{"compound": "Ga₃SiCP₃", "space_group": "Pm", "method": "GGA-PBEsol", "shear modulus (Hill average) [GPa]": 66.93, "Young's modulus (Hill average) [GPa]": 165.4, "highest zone-centre vibration of the computed cell [cm⁻¹]": 596.7, "Poisson's ratio (Hill average)": 0.236, "Vickers hardness (empirical estimate) [GPa]": 10.11, "longitudinal speed of sound in a polycrystal [km/s]": 6.829}
{"compound": "RuBiO₄", "space_group": "Cmcm", "method": "rSCAN", "density of states within about 0.4 eV of the Fermi level [states/eV per atom]": 0.399, "spin polarisation near the Fermi level [%]": 40.61, "largest spin moment on one atom [μB]": 0.664}
{"compound": "CaNiO₃", "space_group": "I4/mcm", "method": "CHGNet 0.3.0 (machine-learned potential)", "lowest optical phonon at the zone centre (negative if imaginary) [cm⁻¹]": -133.9}
{"compound": "HgGaSbTe(112̄0) slab", "space_group": "R3m", "system": "slab thickness = 6.6 Å", "method": "GGA-PBEsol", "electron affinity [eV]": 4.57}
{"compound": "Ti₂N₂S(010) slab", "space_group": "Cmc2₁", "system": "slab thickness = 5.9 Å", "method": "optB88-vdW", "calculated smallest direct gap [eV]": 1.621}
{"compound": "Pb₃CdSSe₃", "space_group": "Imm2", "system": "2D form, 1 layer thick", "method": "r2SCAN+rVV10", "mean distance to the nearest neighbour [Å]": 2.750, "height between the outermost atoms [Å]": 3.270, "lattice constant a [Å]": 4.177, "lattice constant b [Å]": 8.400}
{"compound": "alpha-divanadium pentoxide", "method": "r²SCAN", "lattice constant a [Å]": 3.541, "lattice constant b [Å]": 11.52, "lattice constant c [Å]": 4.373, "expt.": "a = 11.512, b = 4.371, c = 3.564 Å (alpha, orthorhombic layered, Pmnm setting, X-ray diffraction, on the paper's own axes)"}
{"compound": "InBi₄Te₇", "space_group": "P3̄m1", "method": "HSE06+D3(BJ)", "bulk modulus [GPa]": 45}
{"compound": "Ti₂Sn₃S₄Se₆", "space_group": "Cm", "system": "2D form, 1 layer thick", "method": "rVV10", "energy of formation [eV/atom]": -0.58}
{"compound": "plumbic oxide (PbO₂)", "space_group": "Pnma", "system": "(001) surface, slab thickness = 14.1 Å", "method": "HSE", "remark": "doubtful: the cells may differ in a second way, such as a distortion that only some of them made, so their differences needn't come from the stated change", "electron affinity [eV]": 8.07}
{"compound": "LaBiAl₂O₆", "space_group": "R32", "system": "Pb dopant on a Bi site, substitution level 1/4", "method": "GGA-PBEsol", "net spin moment of the cell [μB]": 0.988, "largest spin moment on one atom [μB]": 0.188}
{"compound": "SnSb₄Se₇", "space_group": "P2₁/m", "system": "Al dopant on a Sn site, substitution level 1/4", "method": "rVV10", "substitution energy [eV]": 0.20}
{"compound": "In₂GaTe₂Se", "space_group": "C2", "system": "I dopant on a Se site, substitution level 1/5", "method": "HSE", "density of states within about 0.4 eV of the Fermi level [states/eV per atom]": 0.289}
{"compound": "In₃Sn₅", "space_group": "Pmmm", "system": "neutral In vacancy (next to 2 In and 10 Sn), supercell size: 32 atoms", "method": "GGA-PBEsol", "density of states within about 0.4 eV of the Fermi level [states/eV per atom]": 0.524}
{"compound": "Pt5InBi", "space_group": "P4/mmm", "system": "neutral Pt vacancy (10-fold site), 28-atom cell", "method": "WC", "density of states within about 0.4 eV of the Fermi level [states/eV per atom]": 0.419}
{"compound": "BaVAs₂O₈(100) slab", "space_group": "C2/m", "system": "slab thickness = 8.2 Å", "method": "HSE12s", "net moment [μB/atom]": 0.08}
{"compound": "Cd₃Hg₃SeTe₅", "space_group": "P3m1", "method": "GGA-PBEsol", "energy of formation [eV/atom]": -0.26}
{"compound": "caesium hydride (CsH)", "space_group": "P6₃/mmc", "system": "(101̄0) surface, slab thickness = 7.4 Å", "method": "HSE", "ionization energy [eV]": 2.82}
{"compound": "Zr₂Ir₃PtSi₄", "space_group": "P4̄m2", "system": "neutral Zr vacancy, supercell size: 30 atoms", "method": "r²SCAN", "density of states within about 0.4 eV of the Fermi level [states/eV per atom]": 0.400}
{"compound": "erbium monosulfide (ErS)", "space_group": "Fm3̄m", "method": "GGA-PBEsol", "remark": "not the ground state", "lattice constant a [Å]": 5.465, "expt.": "a = 5.424 Å (NaCl type)"}
{"compound": "Ga₄P₃Sb", "space_group": "I4̄2m", "system": "neutral P vacancy (site 1 of 2), 32-atom supercell, referenced to the pure elements", "method": "MS0", "remark": "doubtful: it includes the strain energy of another functional's geometry", "defect formation energy [eV]": 3.44}
{"compound": "La₂Pd₆Zn", "space_group": "P3̄m1", "system": "neutral La vacancy, 27-atom supercell, referenced to the pure elements", "method": "PET-MAD-S 1.6 (machine-learned potential)", "defect formation energy [eV]": 4.76}
{"compound": "RuCoPbO₆", "space_group": "P312", "method": "WC", "density of states within about 0.4 eV of the Fermi level [states/eV per atom]": 0.592, "spin polarisation near the Fermi level [%]": 11.68, "largest spin moment on one atom [μB]": 0.619}
{"compound": "Ag₃InP₂O₈", "space_group": "C2/m", "method": "HSE", "lattice constant a [Å]": 8.762, "lattice constant b [Å]": 5.550, "lattice constant c [Å]": 7.396, "density [g/cm³]": 5.819, "mean distance to the nearest neighbour [Å]": 1.734, "β of the conventional cell [°]": 94.43}